First-principles data

In the lab, PbTe (Fm-3m) shows a volume of 29.18 Å³/atom (diffraction). LDA predicts that PbTe (lead monotelluride) (space group P63/mmc) has an atomic volume of 33 Å³/atom.
r²SCAN predicts that Ce2N2Se (space group P-3m1) (ε_biax = -2% in the (0001) plane) has a computed minimum vertical band gap of 1.188 eV.
HSE06 predicts that MoZn4 (space group Im-3m) has a computed band gap of 0.0 eV.
r2SCAN+rVV10 predicts that Ba3Al4O9 (space group R-3m) has a CBM effective mass of 0.91 m0.
rVV10 gives SrMgCuGa (space group R3m) a formation energy per atom of -0.2 eV per atom.
PBEsol gives ordered Sc0.2In0.6Al0.2N (space group R3m) (under uniaxial strain of +2% in the [1-100] direction) a lowest optical-branch frequency at the BZ center (negative for an imaginary mode) of 52.98 cm⁻¹.
vdW-DF2 gives Br5Cs2Mo (space group P4/mmm) (remark: not the ground state) a net spin moment of 0.4 μ_B/atom.
Measurements on MoTe2 (P63/mmc) find a band gap of 0.85 eV (ionic gate spectroscopy). B3LYP predicts that 3R-molybdenum(IV) telluride has a computed band gap of 1.7 eV.
optB86b-vdW gives BaNi (space group P63/mmc) a near-Fermi-level density of states (DOS, window half-width ≈ 0.2 eV) of 0.853 states/eV per atom.
MACE-MPA-0 (machine-learned potential) gives Co3Cu2NiPt6 (space group C2/m) a bulk modulus B of 220 GPa.
HSE06 predicts that H4La4S2SeTe (space group C2/m) has a computed band gap of 2.7 eV.
PBEsol gives Ag3F7Si (space group Cm) a shear modulus (VRH average) of 9.16 GPa, an E_VRH of 25.45 GPa, a ν (Hill average) of 0.389, a longitudinal wave velocity of the polycrystalline aggregate of 3.080 km s⁻¹ and a transverse wave speed c_T in a polycrystalline solid of 1.311 km s⁻¹.
In the lab, Ga2Se3 (β, Cc) shows a band gap of 1.96 eV (300 K, indirect, electroabsorption). rMS-RPBEl gives Ga2Se3 (gallium sesquiselenide) (space group I41md) a computed band gap of 2.0 eV.
When NiTe2 (P-3m1) is measured, the band gap is 0 eV (a metal, no gap). PBEsol+DMFT predicts that NiTe2 (nickel ditelluride) (space group Pa-3) has a computed band gap of 0.0 eV.
r²SCAN gives Cs3Rb5Se4 (space group Pm) a lowest optical-branch frequency at the BZ center (negative for an imaginary mode) of 21.26 cm⁻¹.
SCAN predicts that Cu2SnSr (space group R-3m) has an atomic volume of 23 Å³/atom.
MACE-MPA-0 (machine-learned potential) gives B3GaInN5 (space group Cm) (remark: without LO-TO splitting) a highest Γ-point phonon frequency of 896 cm⁻¹.
When AgGaTe2 (I-42d) is measured, the band gap is 1.32 eV (chalcopyrite, 298 K, direct). r²SCAN gives chalcopyrite silver gallium ditelluride a computed band gap of 0.7 eV.
optB88-vdW gives Li2SrSiO4 (lithium strontium orthosilicate) (space group I-42m) a formation energy per atom of -2.9 eV per atom.
Experimentally, AlAsO4 (P3121) has a formation enthalpy of -1431.1 kJ/mol (298.15 K). HSE06 predicts that AlAsO4 (aluminum orthoarsenate) (space group I41md) (remark: doubtful: it includes the strain energy of another functional's geometry) has a formation energy per atom of -2.1 eV per atom.
LDA gives Au4Pt (space group I4/m) a computed band gap of 0.0 eV.
SG4 gives AsIn4N2P (space group Pm) an atomic volume of 21 Å³/atom.
HSE06 gives SnSi7 (space group P3m1) (+3.6% biaxial strain in the (0001) plane, other dimensions held) (remark: doubtful) a computed minimum vertical band gap of 0.261 eV.
In the lab, Mg2Er (P63/mmc) shows a volume of 25.20 Å³/atom (diffraction). PET-OMat-S (machine-learned potential) predicts that Mg2Er (space group I41/amd) has an atomic volume of 25 Å³/atom.
HSE06+D3 predicts that Au2Se3Si (space group Cmc21) has a computed minimum vertical band gap of 2.362 eV.
optB88-vdW+U gives rhombohedral zinc thioindate (space group R3m) (ε_biax = +0.5% in the (0001) plane) an E(ε) − E(0) of 0.338 meV per atom and an average in-plane stress (σ_xx + σ_yy)/2 (tensile > 0) of 0.575 GPa.
PBEsol predicts that AsInO3 (space group R3m) (remark: without LO-TO splitting) has a highest Γ-point phonon frequency of 733 cm⁻¹.
HSE06 gives Br6HfHg (space group R-3) (cell parameters taken from HgHfCl6) a computed band gap of 2.6 eV.
HSE06 predicts that ordered Ga0.25Sc0.25In0.5N (space group Cm) has a computed minimum vertical band gap of 2.603 eV.
HSE06 predicts that Br6Pb2Sn (space group R-3m) (at 3 gigapascals) has a computed minimum vertical band gap of 2.720 eV.
PET-OMat-S (machine-learned potential) gives Al3Os4Si (space group P4/mmm) an elastic stiffness constant C44 of 122.9 GPa, a ν (Hill average) of 0.302, a longitudinal wave velocity of the polycrystalline aggregate of 5.366 km s⁻¹, a transverse wave speed c_T in a polycrystalline solid of 2.856 km s⁻¹ and a Debye temperature (elastic) of 398.7 K.
LDA predicts that FeHgNNi2 (space group P4/mmm) has a near-Fermi-level density of states (DOS, window half-width ≈ 0.2 eV) of 0.899 states/eV per atom, a spin polarisation of the electronic states near the Fermi level of -37.26 % and a maximum local spin moment of 1.960 μ_B.